How well do first-principles methods describe C7H15ClN2O4 (P1)?

Volume: calculated: rVV10 8.258 Å³/atom; r2SCAN+rVV10 8.11 Å³/atom | experiment: 8.63 Å³/atom (293 K, diffraction)